Simulation summary

| Formula | Space group | System | Method | Calculated energy band gap [eV] | expt. |
|---|---|---|---|---|---|
| HfSeTe | P3m1, No. 156 | -1.5% uniaxial strain along [1-100] | GGA-PBE | 0.00 | - |
| SnPtSe$_{4}$ | - | freestanding sheet, -3% biaxial strain in its plane | GGA-PBEsol | 0.63 | - |
| InGaAl2N4 | P-42m | (001) in-plane biaxial strain of -0.5% | PBE0 | 3.85 | - |
| BiSbSTe$_{2}$ | - | freestanding sheet | revPBE+D3(BJ) | 1.01 | - |
| Ta2NbMoP4 | P3m1 | (0001) in-plane biaxial strain of +4.5% | r²SCAN | 0.00 | - |
| GeSiO$_{4}$ | F$\bar{4}$3m, No. 216 | - | rSCAN | 4.82 | - |
| LiBiCl$_{6}$ | R$\bar{3}$, No. 148 | -1% uniaxial strain along [0001] | HSE06+D3(BJ) | 1.76 | - |
| B20 RuGe | P213 | at 1.5 GPa | GLLB-SC | 0.15 | RuGe (B20 cubic, P213) at ambient pressure: band gap = 0.15 eV (ceramic, electrical resistivity) |